First-principles data

We ran HSE06 on cubic BaTiS₃ in Pm3̄m and found that its theoretical band gap is 0.34 eV. In the lab, BaTiS3 (hexagonal room-temperature phase, P63cm) shows a band gap of 0.3 eV (300 K, scanning tunnelling spectroscopy). When hexagonal La₂ScCl₉ in P6₃ is calculated with HSE06, the formation energy is -2.46 eV per atom.